Computed values

Compound; Symmetry; Case; experimental value; Functional; Remark; Result
rhombohedral UCdO4; -; -; UCdO4 (Cmmm): volume = 14.09 Å³/atom (diffraction); MACE-MPA-0+D3(BJ) (machine-learned potential); -; volume 12.8 Å³/atom
CdGa4Sb4Se; R3m, no. 160; +0.8% biaxial strain in the (0001) plane; -; DFT-HSE06; -; "calculated minimum direct band gap 0.724 eV; E_strain 1.129 meV atom⁻¹; average in-plane normal stress (+ tensile, − compressive) 0.928 GPa"
Ti4PdCu; P4/mmm; -; -; AM05; doubtful: it includes the strain energy of another functional's geometry; enthalpy of formation -0.28 eV atom⁻¹
W3CoNi4; P4/mmm, no. 123; -; -; PBEsol+DMFT; -; "largest long-lived d-shell local moment in the paramagnetic state 1.293 μB; largest instantaneous d-shell moment m_inst 1.695 μB; quasi-particle mass in units of the bare band mass 2.997"